First-principles data

DFT-PBEsol run on Ca7Mg(O2)8 (P1) finished: total magnetic moment per atom = 0.00 μ_B/atom
DFT (r2SCAN) run on Sr6YGa(BO3)6 (R-3) finished: rigidity modulus = 48 GPa, E-modulus = 123 GPa
DFT (r2SCAN) run on Sr3Lu4O9 (R32) finished: calculated density = 7.50 g/cm3, signed distance to the hull of all other phases (positive above) = 68 meV/atom, E_coh = 6.50 eV/atom
r2SCAN+rVV10 run on Cu2MgIn2S5 (Cm), neutral sulfur monovacancy (V(S)), S-rich finished: E_form = 2.19 eV
DFT (r2SCAN) run on Ca2Pd2Pt2P3 (I-4m2) finished: average volume per atom = 17.9 Å3/atom
hybrid DFT (HSE06) run on TiO2 (Fd-3m) finished: calculated smallest direct gap = 4.94 eV; vs lab value: TiO2 (anatase, I41/amd): smallest direct gap 3.5 eV
DFT (r2SCAN) run on Zr4NbGa3 (I4/mcm), (411) facet finished: r²SCAN adsorption energy of F = -2.956 eV
DFT (r2SCAN) run on η2-CuAl (C2/m) finished: rigidity modulus = 79 GPa, E-modulus = 196 GPa; vs lab value: Young's modulus 155 GPa
r2SCAN+rVV10 run on GeS2-II finished: rigidity modulus = 17 GPa, E-modulus = 42 GPa; vs lab value: GeS2 (amorphous): shear modulus 6.06 GPa (glass, listed for glass transition range), Young's modulus 20 GPa
RPBE run on PdAu (R-3m), (01-12) facet finished: γ_surf = 0.81 J/m²
r2SCAN, harmonic run on ScNiB2 (Pnma) finished: min. optical phonon freq. at Γ (DFT-r2SCAN, neg. if imag.) = 121 cm^-1, highest q = 0 phonon frequency from the analytic part of the r2SCAN dynamical matrix = 925 cm^-1, lowest wavenumber of the cell-doubling phonons calculated with r2SCAN (negative if imaginary) = 98 cm^-1, phonon ω_min (r2SCAN, negative if imaginary, else 0) = 0 cm^-1, max. phonon freq. (r2SCAN) = 926 cm^-1, phonon DOS centroid (r2SCAN) = 405 cm^-1
DFT-PBEsol run on Ga2Al3O8 (C2/m) finished: calculated density = 4.55 g/cm3, signed distance to the hull of all other phases (positive above) = 90 meV/atom, DOS at the Fermi level = 0.27 per eV per atom
r2SCAN+rVV10, against HSE06's band edges run on SrBi2O4 (C2/m), Pb on Bi's site finished: deepest defect level measured from the nearest band edge = 1.21 eV, donor ionisation energy (EC − ED) = 2.54 eV, acceptor CTL w.r.t. VBM = 1.21 eV, classical capture barrier height in the configuration coordinate diagram = 1.13 eV, acceptor-related photoluminescence band maximum ħω_max = 1.80 eV
G0W0 from r2SCAN, before the exciton run on Sc4Ti3O12 (P-1) finished: calculated fundamental gap from G0W0 without electron–hole interaction = 4.76 eV
DFT (r2SCAN) run on ScHfB4 (Pmmm) finished: average volume per atom = 9.9 Å3/atom
DFT (r2SCAN) run on CeRuSn (C2/m) finished: rigidity modulus = 43 GPa, E-modulus = 111 GPa
DFT (r2SCAN) run on WRu3Si2 (P21/m) finished: total magnetic moment per atom = 0.00 μ_B/atom
DFT (r2SCAN) run on Mn3Co4Si (R-3m) finished: rigidity modulus = 125 GPa, E-modulus = 316 GPa
r2SCAN+rVV10 run on Ce5Sn3 (I4/mcm) finished: average volume per atom = 30.6 Å3/atom; vs lab value: volume 30.59 Å³/atom (diffraction)
DFT (r2SCAN) run on Tb3Ni6Al2 (Im-3m) (remark: 4f moments left out) finished: total magnetic moment per atom = 0.00 μ_B/atom
DFT (r2SCAN) run on YHf2N3 (P63mc) finished: formation enthalpy = -1.94 eV/atom
optB86b-vdW run on beta-ZrNCl finished: calculated density = 4.49 g/cm3, signed distance to the hull of all other phases (positive above) = -179 meV/atom
r2SCAN+rVV10 run on Sr2SiS4 (P21/m) finished: average volume per atom = 24.1 Å3/atom
hybrid DFT (HSE06) run on Ba2Cu2ThS5 (C2/m) finished: calculated band gap = 1.66 eV; vs lab value: band gap 1.86 eV (single crystal, single-crystal optical measurement)